Task: estimate the r2SCAN meta-GGA result for GePbSi2C3Sn in Cm.
Answer: E_form 0.6 eV atom⁻¹

Task: estimate the DFT-LDA result for HfTiGe2Te2 in P4mm.
Answer: E_form -0.7 eV atom⁻¹

Task: estimate the r2SCAN meta-GGA result for NbTiCN in P-6m2 (on the lattice of NbMoCN).
Answer: D(E) averaged from about 0.2 eV below to about 0.2 eV above EF 0.371 states/eV per atom

Q: What does DFT (PBEsol) give for SrCu2Al9 in P6/mmm?
A: The V/N is 18 Å³ per atom.

Task: estimate the r2SCAN meta-GGA result for SrRu2SiP in I4mm.
Answer: D(E) averaged from about 0.2 eV below to about 0.2 eV above EF 0.425 states/eV per atom, direction-averaged Drude plasma frequency 4.079 eV, intraband plasma energy for polarisation parallel to the basal plane 3.778 eV, Drude plasma energy ħω_p along the c axis 4.623 eV, mean ρ0 × λ over crystal directions 16.12 10⁻¹⁶ Ω m² and in-plane ρλ product 18.39 10⁻¹⁶ Ω m²

Task: estimate the r2SCAN0 result for GaAl3B2As6 in P3m1.
Answer: calculated minimum vertical band gap 1.788 eV

Q: What does r2SCAN meta-GGA give for Y6In2GaP3 in C2/m?
A: The D(E) averaged from about 0.4 eV below to about 0.4 eV above EF is 0.440 states/eV per atom.

Q: What does r2SCAN meta-GGA give for CsLiTeBr5Cl in P1?
A: The max. Γ phonon freq. (computed cell) is 269.6 cm⁻¹ and the enthalpy of mixing ΔH_mix from the P312 end members CsLiTeCl6 and CsLiTeBr6 is -0.923 meV atom⁻¹.

Q: What does PET-OMAD-S (machine-learned potential) give for CsRbLiRhBr6 in P3m1?
A: The VRH shear modulus G is 5.07 GPa, the E_Hill is 13.20 GPa, the max. Γ phonon freq. (computed cell) is 291.9 cm⁻¹, the enthalpy of mixing ΔH_mix from the P-3m1 end members Rb2LiRhBr6 and Cs2LiRhBr6 is 0.597 meV atom⁻¹ and the VRH Poisson's ratio is 0.302.

Q: What does DFT (PBEsol) give for BaCuAl6 in P4/mmm?
A: The D(E) averaged from about 0.2 eV below to about 0.2 eV above EF is 0.273 states/eV per atom, the VRH shear modulus G is 44.54 GPa, the E_Hill is 109.6 GPa, the stiffness matrix element C11 is 122.1 GPa, the stiffness matrix element C12 is 22.25 GPa and the stiffness matrix element C13 is 46.79 GPa.

Task: estimate the BEEF-vdW result for TiTaNb2 in F-43m.
Answer: D(E) averaged from about 0.2 eV below to about 0.2 eV above EF 1.851 states/eV per atom, Fermi velocity averaged over the Fermi surface 3.996 10⁵ m/s, VRH shear modulus G 36.09 GPa, E_Hill 100.7 GPa, stiffness matrix element C11 209.2 GPa and stiffness matrix element C12 136.2 GPa

Q: What does DFT (PBEsol) give for K5H4Br in Immm?
A: The bulk elastic modulus is 14 GPa.

Task: estimate the r2SCAN+D3(BJ) result for AgAlGeSe3S in P1.
Answer: one-third of the trace of the high-frequency dielectric tensor 6.623 and mean long-wavelength refractive index 2.574

Task: estimate the HSE06 hybrid DFT result for CaAg2P in Cm.
Answer: calculated electronic band gap 0.0 eV

Task: estimate the WC result for GaSb2BP4 in Pm.
Answer: hole effective mass (harmonic mean over directions) 0.542 m₀

Task: estimate the rev-vdW-DF2 result for LaHfAs2 in R-3m.
Answer: V/N 24 Å³ per atom

Task: estimate the DFT (PBEsol) result for Na2AuCoO4 in Cm (+1.5% (100) biaxial strain, out-of-plane dimension fixed) (remark: doubtful: it relaxed to a cell whose proportions differ from the given one's by over 8%).
Answer: max. Γ phonon freq. (computed cell) 655.2 cm⁻¹, maximum site-projected spin moment 1.458 Bohr magnetons, energy difference ΔE with respect to the unstrained lattice 1.889 meV atom⁻¹ and average in-plane stress (tensile positive) 1.385 GPa

Q: What does r2SCAN-L give for WAl in P4/nmm?
A: The V/N is 15 Å³ per atom.

Task: estimate the SevenNet-l3i5 (machine-learned potential) result for NaLiMgCl4 in P2/m.
Answer: V/N 22 Å³ per atom

Task: estimate the r2SCAN+SOC result for AlRh in Cmmm.
Answer: D(E) averaged from about 0.4 eV below to about 0.4 eV above EF 0.313 states/eV per atom

Task: estimate the r2SCAN meta-GGA result for Cd2SeS in Cmmm.
Answer: one-third of the trace of the high-frequency dielectric tensor 5.613 and mean long-wavelength refractive index 2.369
Measurements on Cd2SeS (alloy, P63mc) find a refractive index of 2.35 (film, transmission).

Task: estimate the PBEsol+SOC result for VPtS3Te in P3m1.
Answer: D(E) averaged from about 0.2 eV below to about 0.2 eV above EF 0.440 states/eV per atom, maximum site-projected spin moment 1.155 Bohr magnetons and maximum on-site orbital magnetic moment (absolute value) 0.014 Bohr magnetons

Q: What does HSE06 hybrid DFT give for Mg2ZnO3 in Immm?
A: The calculated electronic band gap is 4.7 eV.

Task: estimate the DFT-LDA result for delafossite AgAlO2 in R-3m (+2.4% biaxial strain in the (10-10) plane).
Answer: total (electronic + ionic) dielectric constant 11